Ga3Rh(NO2)4(NO3)16 in P1 by r2SCAN+rVV10 → shear modulus 8 GPa, Young's modulus 21 GPa
tetragonal MgCdZn₂O₄ (102) in I-42m by DFT (r2SCAN) → surface energy 1.14 J/m2
rhombohedral CsZr₂(AsO₄)₃ in R-3c by evGW0 → theoretical band gap 7.94 eV
orthorhombic Hf₄Ni₃Rh in Pmm2, pH: 1 by a Pourbaix diagram (r2SCAN, with tabulated energies of ions and oxides) → driving force to decompose in water at pH 1 and 0.5 V 4.22 eV per atom, share of its atoms other than O and H that dissolve or leave as gas at pH 1 and 0.5 V 38 %, volume of the solids with oxygen that it turns into at pH 1 and 0.5 V, over its own 1.1
tetragonal Cu₂BeSnTe₄ in I-4 by the study of doping limits (r2SCAN, against HSE06's band edges) → n-type doping limit below the conduction-band bottom 0.28 eV, p-type doping limit above the valence-band top -0.15 eV
CaNi2Ge2 in I4/mmm by DFT (r2SCAN) → energy of formation -0.56 eV/atom
rhombohedral TbCu₃Te₃ in R-3 by DFT (r2SCAN) → density 7.27 g/cm³, energy above competing phases 40 meV/atom; vs experimental value: TbCu3Te3 (trigonal, P-3): density = 7.252 g/cm³ (X-ray)
D03 Fe₃Co in Fm-3m, Cu in dilute solid solution by DFT (r2SCAN) → heat of solution of Cu 0.50 eV, heat of solution of Cu at saturation 0.50 eV, change of volume by one atom of Cu 0.7 Å³, excess of the heat at saturation over that from the element 0.00 eV
BaMg2S3 in Immm by hybrid DFT (HSE06) → theoretical band gap 2.90 eV
cubic Hf₂CoPd in Fm-3m by DFT (r2SCAN) → shear modulus 50 GPa, Young's modulus 135 GPa
hexagonal Nb₇Ru₆B₈ (10-10) in P6/m by DFT (r2SCAN) (remark: on (10−10), next to Nb and Ru) → energy of H2O's fragments side by side in r2SCAN -2.80 eV
tetragonal LaNi₂Si₂ (103) in I4/mmm, no spin by DFT (r2SCAN) → surface energy 1.24 J/m2
rhombohedral ErBiO₃ in R3c by hybrid DFT (HSE06) (remark: 4f levels left out) → theoretical band gap 4.26 eV
cubic Mn₁₂Fe₁₇ in I-43m by DFT (r2SCAN) → net moment 1.58 μB/atom
tetragonal CaWO₄ in I4₁/a by r2SCAN's bands and phonons, by Fröhlich's formula → Fröhlich coupling α of the more strongly coupled carrier, with r2SCAN's phonons 5.4
orthorhombic Cd₃Te₂Se in Cmc2₁ by r2SCAN+rVV10 → energy of formation -0.58 eV/atom
orthorhombic HoBiSe₃ (100) in Pnma by HSE06, as a correction to r2SCAN+rVV10 (remark: 4f levels left out) → ionisation energy by HSE06 at the most stable face 5.71 eV, electron affinity by HSE06 3.82 eV
beta-GeTe by r2SCANh → volume 26.5 Å³/atom; vs experimental value: volume = 26.81 Å³/atom (diffraction)
triclinic Ca₂V₂O₇ in P-1, gap: HSE06, wavelength: 589, thickness: 500 by an independent-particle absorption spectrum (r2SCAN, shifted to HSE06's gap) → theoretical height of the onset of absorption above the band gap 0.11 eV, refractive index at 589 nm 2.05, birefringence at 589 nm 0.099
Sc2Zr3Ge4 in Pnma by DFT (r2SCAN) (remark: the magnetic order is undecided) → net moment 0.13 μB/atom
triclinic Ca₃Cu₁₂RhSn₁₆O₄₈ in P1 by hybrid DFT (HSE06) → energy of formation -1.43 eV/atom
orthorhombic Cu₃Sn (001) in Cmcm by DFT (r2SCAN) → work function 4.66 eV
cubic Na₃Ir₄Ge₄ (111) in I-43m by DFT-PBEsol → surface energy 1.28 J/m2
Zr3NbC4 in R-3m, temperature: 1600 by PET-MAD, by classical dynamics → mean linear thermal expansion from 300 K to 1600 K in dynamics under a universal potential 7.9 10⁻⁶/K
hexagonal RbCd(NO₃)Cl₂ in P6₃/mmc by r2SCAN+rVV10 → density 3.19 g/cm³, energy above competing phases 22 meV/atom, cohesive energy 3.48 eV/atom
rhombohedral Mg₃TeO₆ (01-12) in R-3 by DFT (r2SCAN) → surface energy 1.35 J/m2
orthorhombic TiIrSi (111) in Pnma by DFT (r2SCAN) → work function 4.39 eV
orthorhombic CdZn₂Te₃ in Imm2 by r2SCAN+rVV10 → shear modulus 20 GPa, Young's modulus 54 GPa
NiCu2Zn in P4/mmm by DFT (r2SCAN) → spin polarisation of the current, negative for the minority spin 0.00 %, lowest plasma frequency of any direction 4.53 eV, highest plasma frequency of any direction 6.61 eV, resistivity times mean free path 11.6 10⁻¹⁶ Ω m², resistivity times mean free path, along the best axis 9.8 10⁻¹⁶ Ω m², resistivity times mean free path, along the worst axis 18.5 10⁻¹⁶ Ω m²
NbW8 in I4/mmm by DFT (r2SCAN) → energy of formation -0.03 eV/atom
orthorhombic ScGaN₂ in Pmc2₁ by G₀W₀@r2SCAN → theoretical band gap by G0W0 3.74 eV
PrTiSbO6 in P312, (10-11) surface by DFT (r2SCAN) → surface energy 1.03 J/m2